When the (110) surface of GaP (F-43m) is measured, the electron affinity is 3.45 eV (single crystal, (110) face, cleaved surface, approximate preliminary value, photoemission). PBEsol+SOC gives the (110) surface plane of zinc-blende GaP (15.6 Å slab) an electron affinity (EA) of 4.25 eV. EAM (force field) gives the (010) surface plane of AgMo₄ (Fmmm, No. 69) (8.8 Å slab) a γ_surf of 1.81 J m-2. MACE-MPA-0 (machine-learned potential) gives the (0001) surface plane of ordered Mg₀.₇₅Cd₀.₂₅ (P6₃/mmc, No. 194) (5.1 Å slab) a γ_surf of 0.55 J m-2. MACE-MPA-0+D3(BJ) (machine-learned potential) gives monoclinic AlGaO₃ (C2/m, No. 12) an alloy formation enthalpy from the C2/m parent compounds Ga₂O₃ and Al₂O₃ of 21.98 meV per atom. r2SCAN meta-GGA gives a 2D sheet of 1T-PtSSe (3-layer stack) (remark: doubtful) a VBM depth below vacuum of 5.83 eV. PET-OMAD-S (machine-learned potential) gives Sb replacing Se in Ge₂SeSnTe₂ (P3m1, No. 156) (site fraction 1/4) an energy of substitution of 0.92 eV. Experimentally, PdS2 (Pbca) has a formation enthalpy of -78.21 kJ/mol, or -0.2702 eV/atom (298 K, experimental value quoted from the compilation of Kubaschewski et al.). WC gives pyrite-type PdS2 (Pa-3) (remark: doubtful: it includes the strain energy of another functional's geometry) a ΔHf of -0.29 eV/atom. GGA-PBE predicts that a (100) film of LaCoSi (about 8 Å thick (on the ordered crystal's own axes), with Pb for the outermost Si) has an E_vac − EF of 3.13 eV.